Q: What does GGA-PBEsol give for PdNi2AgSn2 in Cmmm (remark: without LO-TO splitting)?
A: The highest zone-center phonon is 249 cm⁻¹.

Task: estimate the r²SCAN result for TeO3 in R-3c (+3% uniaxial strain along [0001]) (remark: without LO-TO splitting).
Answer: highest zone-center phonon 826 cm⁻¹

Q: What does PET-OMAD-S+D3(BJ) (machine-learned potential) give for InAl3PSb3 in R3m (remark: without LO-TO splitting)?
A: The highest zone-center phonon is 426 cm⁻¹.

Task: estimate the HSE06 result for Cu2Al in Cmmm (remark: doubtful: it relaxed to a cell whose proportions differ from the given one's by over 8%; without LO-TO splitting).
Answer: highest zone-center phonon 298 cm⁻¹

In the lab, BaBiO3 (breathing-distorted perovskite, C2/m) shows a highest zone-centre phonon of 565 cm⁻¹ (Raman scattering).
Task: estimate the r²SCAN result for rhombohedral BaBiO3 in R-3 (remark: doubtful: the cell's symmetry or starting geometry may have kept it from a lower structure; without LO-TO splitting).
Answer: highest zone-center phonon 518 cm⁻¹

Measurements on HgTe (zinc blende, F-43m) find a highest zone-centre phonon of 116 cm⁻¹ (film, 1.5 K, resonant Raman scattering).
Q: What does GGA-PBEsol give for mercury(II) telluride (HgTe) in P63/mmc (remark: without LO-TO splitting)?
A: The highest zone-center phonon is 98 cm⁻¹.

Task: estimate the PET-OMAD-S (machine-learned potential) result for NbTa3 in P4/mmm (remark: without LO-TO splitting).
Answer: highest zone-center phonon 192 cm⁻¹

Task: estimate the GGA-PBEsol result for VMnGa in I4mm (uniaxial strain ε = -1.5% along [001]) (remark: without LO-TO splitting).
Answer: highest zone-center phonon 349 cm⁻¹

Task: estimate the MACE-MPA-0 (machine-learned potential) result for Ag2ZnSiS2Se2 in C2 (remark: without LO-TO splitting).
Answer: highest zone-center phonon 449 cm⁻¹

Task: estimate the MACE-MPA-0 (machine-learned potential) result for K2Na2MgZn3P4 in Fmm2 (+2% uniaxial strain along [100]) (remark: without LO-TO splitting).
Answer: highest zone-center phonon 310 cm⁻¹

Q: What does GGA-PBEsol give for NaAgF2 in R-3m (remark: without LO-TO splitting)?
A: The highest zone-center phonon is 469 cm⁻¹.

Task: estimate the PET-OMat-S+D3(BJ) (machine-learned potential) result for CaAlSnH in P3m1 (remark: without LO-TO splitting).
Answer: highest zone-center phonon 1358 cm⁻¹

Q: What does HSE06 give for SrHfPdAs2 in I-4m2 (on the lattice of SrHfNiAs2) (remark: without LO-TO splitting)?
A: The highest zone-center phonon is 224 cm⁻¹.

Task: estimate the GGA-PBEsol result for Ba3Sb2O8 in R-3m (+2.4% (0001) biaxial strain) (remark: without LO-TO splitting).
Answer: highest zone-center phonon 753 cm⁻¹

Q: What does r²SCAN give for TiB3N4 in Pm (remark: without LO-TO splitting)?
A: The highest zone-center phonon is 1234 cm⁻¹.

Task: estimate the GGA-PBEsol result for RhPb2 in I4/mcm (remark: without LO-TO splitting).
Answer: highest zone-center phonon 181 cm⁻¹

Q: What does GGA-PBEsol give for Cu3Au-type HfIr3 (remark: without LO-TO splitting)?
A: The highest zone-center phonon is 179 cm⁻¹.

Q: What does SevenNet-0 (machine-learned potential) give for SnInSeS in R3m (remark: without LO-TO splitting)?
A: The highest zone-center phonon is 195 cm⁻¹.

Experiment gives InSe (γ (3R), R3m) a highest zone-centre phonon of 225 cm⁻¹ (single crystal, A1 nonpolar mode, Raman scattering).
Q: What does PBEsol+D3 give for InSe in R-3m (remark: without LO-TO splitting)?
A: The highest zone-center phonon is 230 cm⁻¹.

Q: What does r²SCAN give for Cu2ZnSnS3Se in P1 (remark: without LO-TO splitting)?
A: The highest zone-center phonon is 333 cm⁻¹.

Task: estimate the r²SCAN result for Pt2B in P63/mmc (ε_biax = +2.25% in the (0001) plane, all other strains zero) (remark: without LO-TO splitting).
Answer: highest zone-center phonon 452 cm⁻¹

Q: What does PET-OMAD-S (machine-learned potential) give for Na2Ag2SeTe in P-6m2 (remark: without LO-TO splitting)?
A: The highest zone-center phonon is 179 cm⁻¹.

Q: What does PET-OMat-S (machine-learned potential) give for Hf4CN3 in Pmmm (remark: without LO-TO splitting)?
A: The highest zone-center phonon is 595 cm⁻¹.

Q: What does SevenNet-l3i5 (machine-learned potential) give for Pt4BP in P4/mmm (remark: without LO-TO splitting)?
A: The highest zone-center phonon is 321 cm⁻¹.